According to DFT-r2SCAN, AlN in P3m1 (remark: without LO-TO splitting) has a top optical phonon of 908 cm⁻¹. Experimentally, AlN (F-43m) has a highest zone-centre phonon of 646 cm⁻¹ (film, infrared spectroscopic ellipsometry).
At the r²SCANh level, Bi2ZnO4 in P4/ncc (remark: without LO-TO splitting) shows a top optical phonon of 600 cm⁻¹.
According to DFT-r2SCAN, karrooite (MgTi2O5) in Cmcm (remark: without LO-TO splitting) has a top optical phonon of 792 cm⁻¹. When MgTi2O5 (Cmcm) is measured, the highest zone-centre phonon is 784 cm⁻¹ (at room temperature, by Raman spectroscopy, on a powder).
At the DFT-HSE06 level, Hf2TiNb3O9N3 in P2_1 (remark: without LO-TO splitting) shows a top optical phonon of 827 cm⁻¹.
At the DFT-HSE06 level, Cs2Tl8Al10HfGe9O40 in P1 (remark: without LO-TO splitting) shows a top optical phonon of 977 cm⁻¹.
According to r²SCANh, Cs2LiTaO4 in Pca2_1 (remark: without LO-TO splitting) has a top optical phonon of 867 cm⁻¹.
According to r²SCAN+rVV10, LiSrP in P6_3/mmc (remark: without LO-TO splitting) has a top optical phonon of 415 cm⁻¹.
According to r²SCAN+rVV10, Rb2PdAs2 in Cmcm (remark: without LO-TO splitting) has a top optical phonon of 288 cm⁻¹.
At the DFT-HSE06 level, Sr3V2O8 in R-3m (remark: without LO-TO splitting) shows a top optical phonon of 926 cm⁻¹.
At the DFT-r2SCAN level, Sc6Si10O29 in P-1 (remark: without LO-TO splitting) shows a top optical phonon of 1202 cm⁻¹.
According to DFT-HSE06, SrLaZrTaO4N2 in P2_1 (remark: without LO-TO splitting) has a top optical phonon of 978 cm⁻¹.
At the r²SCANh level, CsZr2Ti3NbO13 in P-1 (remark: without LO-TO splitting) shows a top optical phonon of 966 cm⁻¹.